Experimentally, Cs2AgBiCl6 (Fm-3m) has a highest zone-centre phonon of 280 cm⁻¹ (single crystal, Raman spectroscopy at 532 nm). When elpasolite Cs<sub>2</sub>AgBiCl<sub>6</sub> is calculated with hybrid DFT (HSE06) (remark: without LO-TO splitting), the highest optical phonon frequency at Γ is 272 cm⁻¹.